First-principles data

| Compound | Symmetry | System | Theory | Calculated bandgap [eV] | experimental value |
|---|---|---|---|---|---|
| InZnSb | P4/nmm | - | DFT (PBEsol) | 0.00 | - |
| AuGa2 | Fm-3m | uniaxial strain ε = -1.5% along [001] | r2SCAN meta-GGA | 0.00 | unstrained AuGa2 (CaF2 type, Fm-3m): band gap 0 eV (a metal, no gap) |
| Sc2C | P-3m1 | - | WC | 0.00 | - |
| δ-NTi | - | uniaxial strain ε = -3.6% along [110] | DFT (PBE) | 0.00 | unstrained NTi (rock-salt (B1), Fm-3m): band gap 0 eV (a metal, no gap) |
| 2H-MoSSe | P63mc | +1% biaxial strain in the (0001) plane | DFT-LDA | 0.69 | MoSSe (P3m1): optical gap 1.78 eV (film, 1 layer, 0 K, photoluminescence of the neutral exciton) |
| HfPtSi | F-43m | +2.4% biaxial strain in the (001) plane | GW (G0W0@PBE) | 1.39 | - |
| villiaumite (FNa) | - | 4.5 GPa | B3LYP | 9.15 | FNa (Fm-3m) at ambient pressure: band gap 11.5 eV (approximate value) |
| H2Pb | P42/mnm | - | HSEsol | 0.00 | - |
| perovskite CdCsF3 | - | +2% equibiaxial strain in (001), other strain components zero | r2SCAN meta-GGA | 3.95 | - |
| NaTaN2 | R-3m | -2.4% biaxial strain in the (11-20) plane | HSE06@PBE | 2.18 | - |
| cubic perovskite CsF3Hg | Pm-3m | - | mBJ | 2.86 | - |
| Al2As3B | I-4m2 | in the Al2BP3 lattice | HSE06@PBE | 1.21 | - |
| half-Heusler CoSnV | - | - | SCAN | 1.00 | - |
| ordered AlP0.5Sb0.5 | P3m1 | -4.5% equibiaxial strain in (0001), other strain components zero | HSE06 hybrid DFT | 0.62 | - |
| D022-Ga3Ti | - | (001)-plane biaxial strain: +0.5% | DFT-LDA | 0.00 | unstrained Ga3Ti (tetragonal, I4/mmm): band gap 0 eV (a metal, no gap) |
| w-AsB | - | - | HSE06 hybrid DFT | 1.86 | AsB (zincblende, F-43m): band gap 1.82 eV |
| AlRuTaTi | P4mm | - | LDA+SOC | 0.00 | - |
| Ca2Pb | Fm-3m | - | HSE06 hybrid DFT | 0.96 | Ca2Pb (PbCl2 type, Pnma): band gap 0.46 eV |
| ordered Mg0.5Zn0.5O | P3m1 | [0001] axis strained by +4.5%, remaining dimensions unchanged | HSE06@PBE | 3.37 | Mg0.5Zn0.5O (alloy, P63mc): band gap 4.5 eV (film) |
| calcite-type BInO3 | R-3c | - | PBE0@PBE | 5.42 | band gap 5.4 eV (powder) |
| Pb2SnSTe2 | P-3m1 | - | r2SCAN meta-GGA | 0.48 | - |
| InO6Sr2Ta | I4/m | in the Sr2GaTaO6 lattice | vdW-DF-C09 | 4.70 | unstrained InO6Sr2Ta (P21/c): band gap 3.84 eV (powder, diffuse reflectance) |
| cubic TeZn | - | -1.5% equibiaxial strain in (110), other strain components zero | HSE06 hybrid DFT | 2.39 | unstrained TeZn (cubic, F-43m): band gap 2.28 eV (300 K, direct) |
| Hf2MoNbN4 | I-4m2 | - | r2SCAN+rVV10+SOC | 0.00 | - |
| zinc-blende AlAs | F-43m | +2% biaxial strain in the (111) plane, other dimensions held | B3LYP | 2.85 | unstrained AlAs (cubic, F-43m): band gap 2.16 eV (indirect) |
| ordered Sc0.75Ga0.25N | R-3m | - | LDA (VWN) | 0.40 | - |
| AlIn2Sb3 | I-4m2 | - | GLLB-SC | 0.74 | - |
| Pt5Y | P6/mmm | - | r2SCAN meta-GGA | 0.00 | - |
| PbS | Fm-3m | in the PbSe lattice | DFT (PBEsol) | 0.53 | unstrained PbS (Fm-3m): band gap 0.4 eV (bulk) |
| rock salt CHf | Fm-3m | - | optB88-vdW | 0.00 | - |
| B2PSb | P-4m2 | - | HSE06@PBE | 1.19 | - |
| rock salt CaO | Fm-3m | +3.6% equibiaxial strain in (001), other strain components zero | r2SCAN meta-GGA | 4.07 | unstrained CaO (Fm-3m): band gap 6.9 eV (direct, optical) |